First-principles data

| compound | space group | case | method | remark | calculated band gap [eV] | expt. |
|---|---|---|---|---|---|---|
| Al2Ru | I4/mmm, #139 | ε_[001] = +0.75%, uniaxial | WC | - | 0.00 | unstrained Al2Ru (Fddd): band gap 0.3 eV (polycrystal, 95% dense, Arrhenius fit of resistivity above 500 K) |
| ordered Sc0.25In0.75N | P-43m, #215 | - | HISS | - | 2.77 | - |
| GaBaAs | P3m1, #156 | same cell size and shape as BaGaSb | MS2 | - | 0.26 | - |
| BiCaSrBr | R3m, #160 | - | DFT (PBEsol) | - | 0.54 | - |
| SnNb4Ge5 | R3m | - | r2SCAN meta-GGA | - | 0.00 | - |
| K2TiRuO6 | Amm2 | - | HSE06 hybrid DFT | - | 0.00 | - |
| GaSiO3 | P-31m | - | DD-r2SCANH | - | 7.05 | - |
| Hf3Te2 | I4/mmm, #139 | ε_[100] = +1.5%, uniaxial | r2SCAN+rVV10 | - | 0.00 | - |
| Al3Fe4Ge | P4/mmm, #123 | - | PBEsol+SOC | - | 0.00 | - |
| chalcopyrite ZnSnN2 | I-42d | - | DFT (PBEsol) | doubtful: the gap is so narrow that the bands may be crossed or inverted | 0.04 | - |
| ordered In0.5Ga0.5N | P3m1, #156 | -3% axial strain along [0001] at fixed cross-section | evGW@r2SCAN | - | 1.70 | In0.5Ga0.5N (alloy, wurtzite, P63mc): band gap 1.75 eV (film, 295 K, optical absorption) |
| Ni4AgIn | Cmmm | - | LDA (VWN) | - | 0.00 | - |
| Cd3ZnS3Te | Pm | -1% biaxial strain in the (010) plane | HSE06 hybrid DFT | - | 1.80 | - |
| SrBaNa2P2 | P-4m2, #115 | - | HISS | - | 2.07 | - |
| CaOCl | C2/m, #12 | - | r2SCAN+D3(BJ) | - | 3.48 | - |
| In2CuLiTe2Se2 | Fmm2, #42 | - | HSE06 hybrid DFT | - | 0.97 | - |
| sphalerite (zinc monosulfide) | - | shear strain of +4.5% between the [110] and [001] directions | HSE06 hybrid DFT | - | 3.15 | unstrained ZnS (cubic, F-43m): band gap 3.67 eV (298 K) |
| InSi5 | P4/mmm, #123 | - | r2SCAN meta-GGA | - | 0.00 | - |
| Ca3AsClBr2 | P4/mmm, #123 | - | HSE06 hybrid DFT | - | 2.54 | - |
| GdSiO | C2/m, #12 | +2% axial strain along [11-20] at fixed cross-section | HSE06 hybrid DFT | - | 0.95 | - |
| Pb2SnSiO8 | Immm, #71 | - | HSE06 hybrid DFT | - | 1.67 | - |
| ordered Hf0.2Ti0.8S2 | C2/m, #12 | +1.6% equibiaxial strain in (001), other strain components zero | GW (G₀W₀@r2SCAN) | - | 1.15 | - |
| Al3NiCoRu | P4mm, #99 | (001)-plane biaxial strain: -2% | MS-B86bl | - | 0.00 | - |
| MoV2O8 | Cmm2, #35 | - | TASK | - | 1.60 | - |